Calculated properties

We ran r2SCAN on L12 ScAl3 [Pm-3m] and found that its formation energy per atom is -0.48 eV per atom. In the lab, it shows a formation enthalpy of -174 kJ/mol (L12 ordered cubic, 300 K).